Simulation summary

fcc Cr | PBEsol | volume per atom: 11.4 A^3/atom [experimental value: volume = 12.46 Å³/atom (diffraction)]
Zr-Ru-Ga compound Zr6RuGa2 in P-62m, no. 189 | LDA | volume per atom: 19.2 A^3/atom
Ba2HfBiO6 in P-1, -0.8% biaxial strain in the (010) plane | r2SCAN | volume per atom: 15.4 A^3/atom
SnGeSeTe in R-3m, no. 166, R-3m order with 38% unlike pairs | PBEsol | volume per atom: 26.0 A^3/atom
Rh-Cu compound RhCu5 in Amm2, no. 38 | r2SCAN | volume per atom: 12.0 A^3/atom
Ti4Zr4CN in C2/m, no. 12 | PET-OMat-S (machine-learned potential) | volume per atom: 16.9 A^3/atom
HfTiZrS3Se3 in R3 | rev-vdW-DF2 | volume per atom: 22.5 A^3/atom
Ga4SeS3 in C2/m, no. 12, C2/m order with 50% unlike pairs | rev-vdW-DF2 | volume per atom: 22.7 A^3/atom